DFT results

Formula & Space group & Case & Functional & Remark & Result & lab value \\
\hline
tetragonal LaVO$_4$ & - & Nb incorporated on the vanadium sublattice (Nb$_{\mathrm{V}}$), substituted fraction x = 1/6 & HSE06 & - & theoretical largest gap near E$_F$ 4.790 eV; theoretical electronic gap between occupied and empty levels 4.790 eV & LaVO4 (P21/c): optical gap = 3.4 eV (roughly, from a Tauc plot that assumes an indirect gap, at room temperature, by diffuse reflectance, on a polycrystal) \\
RbTl2InBr4 & P2/m & neutral In vacancy, 32-atom cell & HSE06 & - & theoretical largest gap near E$_F$ 1.682 eV; theoretical electronic gap between occupied and empty levels 0.000 eV & - \\
Hf$_2$S$_3$Se & Pm, no. 6 & neutral Se interstitial (Se$_{\mathrm{i}}$), supercell size: 24 atoms & PBE0 & - & theoretical largest gap near E$_F$ 2.142 eV; theoretical electronic gap between occupied and empty levels 2.142 eV & - \\
Te4O9 & R-3 & - & r2SCAN+rVV10 & - & theoretical largest gap near E$_F$ 2.805 eV; theoretical electronic gap between occupied and empty levels 2.805 eV & - \\
δ-SrSiO$_3$ & - & Lu incorporated on the Sr sublattice (Lu$_{\mathrm{Sr}}$) (site 3 of 3), substituted fraction x = 1/6 & HSE06 & - & theoretical largest gap near E$_F$ 4.843 eV; theoretical electronic gap between occupied and empty levels 0.319 eV; total spin magnetic moment of the cell 1 Bohr magnetons; largest atomic spin magnetic moment 0.113 Bohr magnetons & - \\
Sr$_4$P$_2$ClBr & P2/m, no. 10 & - & HSE12s & - & theoretical largest gap near E$_F$ 2.209 eV; theoretical electronic gap between occupied and empty levels 2.209 eV & - \\
Cr$_2$TiO$_4$ & Fddd, no. 70 & - & r2SCAN & - & theoretical largest gap near E$_F$ 1.083 eV; theoretical electronic gap between occupied and empty levels 1.083 eV & - \\
CuInGa$_4$Se$_8$ & P$\bar{4}$2m, no. 111 & - & AM05 & - & theoretical largest gap near E$_F$ 0.378 eV; theoretical electronic gap between occupied and empty levels 0.378 eV & - \\
Ba$_2$CN$_2$BrI & Cm, no. 8 & neutral Br vacancy (V$_{\mathrm{Br}}$), supercell size: 28 atoms & GW (G0W0@r2SCAN) & - & theoretical largest gap near E$_F$ 3.067 eV; theoretical electronic gap between occupied and empty levels 1.564 eV & - \\
Pb$_3$Sn$_2$SeTe$_4$ & Cm, no. 8 & neutral Se on the Sn site (Se$_{\mathrm{Sn}}$) (site 2 of 2), supercell size: 30 atoms & HSE06@PBE & - & theoretical largest gap near E$_F$ 0.536 eV; theoretical electronic gap between occupied and empty levels 0.536 eV & - \\
GaAlTe$_2$ & P$\bar{6}$m2, no. 187 & Si incorporated on the Ga sublattice (Si$_{\mathrm{Ga}}$), substituted fraction x = 1/8 & HSE06+D3(BJ) & - & theoretical largest gap near E$_F$ 0.747 eV; theoretical electronic gap between occupied and empty levels 0.000 eV & - \\
Ba$_2$MnO$_3$ & C2/c, no. 15 & Sr incorporated on the Ba sublattice (Sr$_{\mathrm{Ba}}$) (site 2 of 2), substituted fraction x = 1/8 & HISS & not the ground state & theoretical largest gap near E$_F$ 3.494 eV; theoretical electronic gap between occupied and empty levels 3.494 eV; total spin magnetic moment of the cell 20 Bohr magnetons; largest atomic spin magnetic moment 4.187 Bohr magnetons & - \\